First-principles data

Q: What does r2SCAN give for ordered W0.5Mo0.5SeTe (P-6m2)?
A: The harmonic mean of the directional hole effective masses is 0.973 m₀.

Task: estimate the PET-OMAD-S (machine-learned potential) result for CuZr (Cm) (+3% biaxial strain in the (010) plane).
Answer: ΔE vs. the undeformed cell 11.76 meV/atom and ⟨σ∥⟩ (tension positive) 3.706 GPa

Q: What does WC give for Pd2PSb2I (P21)?
A: The N(E) within ~0.4 eV of EF is 0.411 states/eV per atom.

Q: What does MACE-MPA-0 (machine-learned potential) give for Zr4CdAlC2 (P-6m2)?
A: The arithmetic mean of the Voigt and Reuss shear moduli is 58.61 GPa, the Hill Young's modulus EH is 149.4 GPa, the c11 is 213.9 GPa, the c12 is 84.83 GPa, the c13 is 62.60 GPa and the c33 is 160.4 GPa.

In experiments on RbF (Fm-3m), the optical gap is 9.5 eV (lowest absorption peak).
Task: estimate the PBE result for B1 rubidium fluoride.
Answer: calculated smallest direct gap 5.544 eV

Q: What does optB88-vdW give for Si7C (P-43m) ((111) biaxial strain, ε = -0.8%)?
A: The N(E) within ~0.2 eV of EF is 0.039 states/eV per atom.

Task: estimate the PBE result for hcp Ru (P63/mmc) (at 2 GPa).
Answer: N(E) within ~0.2 eV of EF 0.802 states/eV per atom and Fermi velocity averaged over the Fermi surface 6.761 10⁵ m/s

Measurements on GaN (P63mc) find a band gap of 3.3 eV (298 K).
Q: What does GW (G₀W₀@PBEsol) give for alpha-gallium nitride?
A: The calculated band gap Eg is 2.77 eV.

Task: estimate the PBEsol result for ordered In0.6Ga0.4P0.8As0.2 (R3m).
Answer: electron effective mass 0.05 m₀

Q: What does LDA give for CaCdF4 (R-3m) (+0.75% biaxial strain in the (10-10) plane)?
A: The ΔE vs. the undeformed cell is 0.679 meV/atom and the ⟨σ∥⟩ (tension positive) is 1.181 GPa.

Q: What does PBE+D3(BJ) give for tetradymite-type Sb2SeTe2 (R-3m) (+1% biaxial strain in the (0001) plane)?
A: The ΔE vs. the undeformed cell is 1.406 meV/atom and the ⟨σ∥⟩ (tension positive) is 0.758 GPa.

Task: estimate the PBEsol result for SbAlNP (R3m).
Answer: mass density 4.904 g/cm^3, mean nearest-neighbor separation 2.093 Å, lattice parameter along the a axis 3.088 Å, c lattice constant 23.83 Å and average Sb-site bond length (first coordination sphere) 2.198 Å

Task: estimate the PBE+D3(BJ) result for In3GaTe2Se2 (Cm).
Answer: calculated smallest direct gap 0.224 eV

Q: What does LDA give for ordered Sn1.5Ge0.5SiN4 (Imm2) (shear strain of +2.25% between the [001] and [010] directions)?
A: The electron effective mass is 0.19 m₀.

Task: estimate the LDA result for ScGe2SbTe5 (P3m1) ((0001) biaxial strain, ε = -2.4%).
Answer: ΔE vs. the undeformed cell 9.810 meV/atom and ⟨σ∥⟩ (tension positive) -2.401 GPa

Task: estimate the PBE result for MoRu3 (Imm2).
Answer: calculated band gap Eg 0.00 eV